First-principles data

Calculations on S4WZr (P-3m1, #164) with GFN1-xTB (tight binding) (remark: doubtful: it relaxed to a cell whose proportions differ from the given one's by over 8%) yield a G_Hill of 24.28 GPa, a Young's modulus (Voigt–Reuss–Hill average) of 63.86 GPa, a single-crystal elastic constant C11 of 147.8 GPa, a single-crystal elastic constant C12 of 57.38 GPa and a single-crystal elastic constant C13 of 17.75 GPa. With DFT (PBE), we obtain for NaLiClBr (R3m) (-1.5% uniaxial strain along [0001]) a static dielectric constant κ of 12.2. Calculations on C6Si5Ta (P3m1, #156) with AM05 yield a DOS near EF (about ±0.4 eV) of 0.185 states/eV per atom. Calculations on CoFe2Ga (Fm-3m, #225) with DFT (r2SCAN) yield a net magnetization of 1.74 μB/atom. Experiment gives CoFe2Ga (Fm-3m) a saturation moment per atom of 1.27 μB (L2_1). With DFT (PBE), we obtain for Ga2Li (Fm-3m, #225) a crystallographic density Dx of 4.515 g/cm3, an average nearest-neighbour interatomic distance of 2.595 Å, a length of lattice vector a of 5.994 Å and an average distance from the Li site to its 8 nearest neighbors of 2.595 Å. With DFT (PBEsol), we obtain for Ni6Pd (Immm, #71) a length of lattice vector a of 2.528 Å, a cell parameter along the b axis of 3.460 Å, a c-axis lattice parameter of 17.68 Å, a crystallographic density Dx of 9.848 g/cm3, an average nearest-neighbour interatomic distance of 2.433 Å and a distance from nickel to the closest atom in its first coordination shell of 2.414 Å. With DFT (r2SCAN), we obtain for AgF4LiNi (P4122, #91) a largest atomic spin magnetic moment of 1.750 Bohr magnetons. With DFT (LDA), we obtain for cubic perovskite cesium cadmium fluoride (Pm-3m, #221) (remark: without LO-TO splitting) a maximum zone-center phonon frequency (no LO-TO splitting) of 422 cm-1. With DFT (PBE), we obtain for ordered Ge0.25Si0.75 (P-4m2, #115) ((100) in-plane biaxial strain of +1.5%) (remark: without LO-TO splitting) a maximum zone-center phonon frequency (no LO-TO splitting) of 470 cm-1. Experiment gives Ge0.25Si0.75 (diamond-type random alloy, Fd-3m) a highest zone-centre phonon of 502 cm⁻¹ (film, 300 K, Raman scattering). With GW (G0W0 from PBE), we obtain for Ga3AlP3Sb (Pmm2) a calculated band gap of 1.37 eV. Calculations on ordered Sn0.4Ge0.3Si0.3 (Imm2, #44) (uniaxial strain ∥ [001]: +1.5%) with DFT (r2SCAN) yield a calculated band gap of 0.00 eV. With SevenNet-0 (machine-learned potential), we obtain for Ni2CoPd (P-6m2) a B0 of 195 GPa. Calculations on GeN4Sn2 (P21/m, #11) (sheared by +5.4% between the [100] and [010] axes) with DFT (PBEsol) yield a wavenumber of the lowest-lying optical phonon at the Brillouin zone centre (negative if imaginary) of 61.46 cm-1. Calculations on TiZrS4 (P3m1) (-0.75% uniaxial strain along [11-20]) with PBE+D3(BJ) yield an elastic strain energy of 0.535 meV atom⁻¹ and a uniaxial normal stress (compression negative) of -1.014 GPa. Calculations on GeHfO8Sn2 (Imm2, #44) with MACE-MPA-0+D3(BJ) (machine-learned potential) yield a V/N of 11.7 Å³/atom. With PET-OMat-S (machine-learned potential), we obtain for ordered NiSi0.25Ge0.75 (Pm, #6) a ΔHf of -0.33 eV per atom.